Compound; Symmetry; Case; Method; Calculated smallest direct gap [eV]; lab value
B4 MgSe; -; -; GW (G0W0@PBEsol); 3.991; MgSe (zinc blende, F-43m): band gap = 4.05 eV (300 K)
zircon-type LuPO4; I41/amd; -; DFT (PBEsol); 5.931; optical gap = 8.6 eV (host exciton creation energy)
B2NP; P-4m2, no. 115; +1% strain along the [001] axis, no transverse cell relaxation; DFT-LDA; 0.470; -
Ca2PI; R-3m, no. 166; at a pressure of 2 GPa; HSE06@PBE; 2.629; -
wurtzite LiI; -; -; HSE06 hybrid DFT; 5.494; LiI (P63mc): optical gap = 6.12 eV (film, exciton spectrum)
w-BN; -; under +0.75% shear between [11-20] and [0001]; GW (G0W0@PBEsol); 10.24; BN (hexagonal (layered), P63/mmc): smallest direct gap = 6.42 eV (film, 300 K, photocurrent excitation spectroscopy)
anatase HfO2; I41/amd, no. 141; -; vdW-DF-cx; 4.626; HfO2 (phase not stated): smallest direct gap = 5.9 eV
ordered Mg0.5Zn0.5Se; R-3m, no. 166; -; GW (G0W0@PBEsol); 1.537; -
rhombohedral KNbO3; R3m; -; HSE06@PBE; 4.817; -
cubic K3Bi; -; -; HSE06 hybrid DFT; 0.819; -
B3 AlAs; -; under uniaxial strain of +4.5% in the [001] direction; LAK; 2.556; unstrained AlAs (F-43m): smallest direct gap = 3.02 eV (298 K, at zone centre)
ordered Mg0.5Zn0.5O; P-4m2, no. 115; (100)-plane biaxial strain: +2%; GW (G0W0@PBEsol); 3.564; Mg0.5Zn0.5O (alloy, P63mc): band gap = 4.5 eV (film)
ordered Si0.5Ge0.25Sn0.25; P-4m2, no. 115; (001)-plane biaxial strain: -0.5%; B3PW91; 1.390; -
rock-salt BaS; Fm-3m; -1.5% biaxial strain in the (111) plane; GW (G0W0@PBE); 3.516; unstrained BaS (NaCl type, Fm-3m): smallest direct gap = 3.94 eV (single crystal, 2 K, direct gap at X point)
HgAl2Te4; I-4; -; SCAN; 1.445; -
BaCuSF; P4/nmm, no. 129; -; HSE06+D3(BJ); 2.743; band gap = 3.2 eV (P4/nmm, 298 K, bulk, undoped)
vacancy-ordered double perovskite Rb2PtCl6; Fm-3m, no. 225; -; HSE06@PBE; 3.227; -
cubic K3Sb; -; -; GW (G0W0@LDA); 1.363; band gap = 1.4 eV (cubic, p-type)
half-Heusler ScPdSb; -; at a pressure of 1.5 GPa; HSE06 hybrid DFT; 1.562; -
ordered ZnS0.5Te0.5; P3m1, no. 156; (0001)-plane biaxial strain: -1%; HSE06@PBE; 1.051; -
ordered Sc0.5Al0.5N; P4/mmm, no. 123; +3.6% strain along the [110] axis, no transverse cell relaxation; GW (G0W0@PBE); 1.795; -
InF3; R-3c, no. 167; -; HSE06@PBE; 6.300; band gap = 8.2 eV
scheelite SrWO4; -; -; DFT (PBEsol); 4.341; -
3C-SiC; -; -; HSE06 hybrid DFT; 5.755; smallest direct gap = 6.0 eV (cubic, 300 K)